Crystal	Space group	Theory	Result	observed
Br3 Mo1	P-62m	r²SCAN+rVV10	cell volume per atom 28.7 Å³ per atom	Br3 Mo1 (Pmmn): volume = 28.53 Å³/atom (diffraction)
Be2 C1 Lu1 N1	P3m1	G₀W₀@r²SCAN (with r²SCAN's spin-orbit coupling added)	computed smallest direct gap from G0W0 with spin-orbit coupling 2.45 eV; smallest vertical gap minus band gap by single-shot GW including spin-orbit effects 0.98 eV	-